First-principles data

Ti2O3 (space group Immm), Zr substituting for Ti, 12.5% Zr / DFT-r2SCAN / unit-cell edge length a: 3.010 Å / b-axis length: 3.964 Å / lattice parameter c: 9.112 Å / avg. dopant–NN distance (6 neighbors): 2.115 Å / relative variation of the volume per atom: 3.527 %
W₂TiMoTe₈ (space group P3m1), neutral vacancy on the Te sublattice (site 2 of 8), 36-site supercell / r²SCAN-L / mean density of states in a window of roughly ±0.4 eV centred on EF: 0.368 states/eV per atom
Sr₂PtCu₃Ge₄ (space group C222), Bi atom occupying a Ge lattice site (site 3 of 3), 1 out of 12 / r²SCAN+SOC / mean density of states in a window of roughly ±0.4 eV centred on EF: 0.398 states/eV per atom
Mg3N2 (space group P63/mmc), (10-10) surface, 9.0 Å film / DFT-PBEsol / theoretical direct band gap: 0.323 eV [observed: bulk Mg3N2 (Ia-3): band gap 2.8 eV]
CaCu₄As₂ (space group R-3m), Zn atom occupying a Cu lattice site (next to 4 As and 6 Cu), 1 out of 16 / r²SCAN+SOC (remark: doubtful: it includes the strain energy of another functional's geometry) / ΔE_sub: 0.1 eV
ZrNi₆Pt₂ (space group Immm) / DFT-PBEsol / average volume per atom: 12 Å^3/atom
Cs₂PtCl₂Br₂ (space group Pmm2), neutral antisite Pt on the Br sublattice, 28-atom supercell, referenced to the pure elements / SevenNet-0 (machine-learned potential) / defect formation energy: 4.8 eV
Hf₅Zr₂C₇ (space group I4/mmm) / PET-OMat-S (machine-learned potential) / GH: 164.2 GPa / isotropic Young's modulus in the Voigt–Reuss–Hill (VRH) scheme: 398.1 GPa / elastic stiffness coefficient c11: 444.3 GPa / elastic stiffness coefficient c12: 141.3 GPa / elastic stiffness coefficient c13: 106.5 GPa / elastic stiffness coefficient c33: 479.2 GPa
ilmenite nickel titanium trioxide, Al atom occupying a Ti lattice site, 1 out of 8 / DFT-PBEsol (remark: not the ground state) / net spin magnetisation per cell: 15 Bohr magnetons / largest local magnetic moment (spin contribution): 1.467 Bohr magnetons
IrPt₃B₈ (space group Fmm2) / DFT-r2SCAN / crystal density: 12.08 g/cm³ / mean nearest-neighbor separation: 1.915 Å / unit-cell edge length a: 6.221 Å / b-axis length: 9.450 Å / lattice parameter c: 8.080 Å / mean separation ⟨d⟩ between iridium and its 8 closest neighbors: 2.224 Å
BaMn₂Ge₂ (space group I4/mmm), (100) facet, thickness t = 6.0 Å / DFT-r2SCAN / vacuum work function: 3.3 eV
CsAuSe₂S (space group C2/c), (001) facet, thickness t = 14.1 Å / DFT (LDA) (remark: doubtful: it includes the strain energy of another functional's geometry) / γ_surf: 0.2 J m⁻²
Fe₅PtPdNi₃ (space group Amm2), (010) facet, thickness t = 5.4 Å / DFT-r2SCAN / mean density of states in a window of roughly ±0.2 eV centred on EF: 0.820 states/eV per atom / largest local magnetic moment (spin contribution): 3.243 Bohr magnetons
Sc₄Ir₂Pt (space group R-3m), (10-11) facet, thickness t = 3.8 Å / DFT-PBEsol / γ_surf: 1.6 J m⁻²
HfTiSi₄ (space group F222) / DFT-r2SCAN (remark: doubtful: it includes the strain energy of another functional's geometry) / ΔHf: -0.5 eV atom⁻¹
Mg₅Zn₃O₈ (space group P3m1), neutral vacancy on the Mg sublattice (site 2 of 5), 48-site supercell / MS2 / theoretical maximum gap around the Fermi energy: 1.552 eV / theoretical energy separation between the highest filled and lowest empty states: 0.000 eV
MnNiCu₂ (space group I4/mmm), (100) facet, thickness t = 5.3 Å / DFT-r2SCAN (remark: doubtful: it includes the strain energy of another functional's geometry) / γ_surf: 1.9 J m⁻²
YB₂C₂ (space group I4/mcm), (101) facet, thickness t = 12.7 Å / optB86b-vdW (remark: doubtful: it includes the strain energy of another functional's geometry) / γ_surf: 1.9 J m⁻²
CaY₂ZrP₄ (space group P2/m), Ti atom occupying an Y lattice site (site 2 of 2), 1 out of 8 / PET-OMAD-S (machine-learned potential) / ΔE_sub: 0.9 eV
1T-TaS2 (space group P-3m1), I substituting for S, 25% I / vdW-DF2 / mean density of states in a window of roughly ±0.4 eV centred on EF: 0.682 states/eV per atom
LaGa (space group C2/c), Sn atom occupying a Ga lattice site, 1 out of 14 / DFT-HSE06 / mean density of states in a window of roughly ±0.4 eV centred on EF: 0.701 states/eV per atom
Y2NiN2 (space group I4/mmm), Co substituting for Ni, 1 in 5 / SevenNet-0 (machine-learned potential) / ΔE_sub: 0.3 eV
CsAgF3 (space group C2/m), Ni substituting for Ag, 1 in 6 / DFT-r2SCAN / mean density of states in a window of roughly ±0.4 eV centred on EF: 0.236 states/eV per atom
YSc₅S₆ (space group C2/m), (010) facet, thickness t = 16.5 Å / AM05 (remark: doubtful: it includes the strain energy of another functional's geometry) / γ_surf: 1.1 J m⁻²
Ta₄IrC₂ (space group Cmcm), neutral antisite Ta on the Ir sublattice, 42-site supercell / DFT-HSE06 / mean density of states in a window of roughly ±0.4 eV centred on EF: 0.367 states/eV per atom
MoRuNi, (010) thin film, thickness t ≈ 8 Å (ordered-cell indices), Cu substitution at the outermost Ni sites / HISS / mean density of states in a window of roughly ±0.2 eV centred on EF: 0.439 states/eV per atom
LaAsS (space group Pnma), (010) facet, thickness t = 9.8 Å / DFT-PBEsol (remark: doubtful) / vacuum work function: 4.1 eV
Ba₂MgO₃ (space group C2/c), (001) facet, thickness t = 6.2 Å / HISS / theoretical VBM–CBM gap: 4.2 eV
Ba2Ca7 (space group P-31m) / r²SCAN+D3(BJ) / mean density of states in a window of roughly ±0.2 eV centred on EF: 1.260 states/eV per atom
chalcopyrite CdSiSb₂, Ga atom occupying a Si lattice site, 1 out of 8 / DFT (LDA) (remark: doubtful: it includes the strain energy of another functional's geometry) / ΔE_sub: -0.4 eV
RuCu₃Al₆ (space group P3m1) / r²SCAN+rVV10+SOC / mean density of states in a window of roughly ±0.4 eV centred on EF: 0.207 states/eV per atom
IrNi₅ (space group Cm), (010) facet, thickness t = 3.8 Å / DFT-HSE06 (remark: doubtful) / vacuum work function: 4.3 eV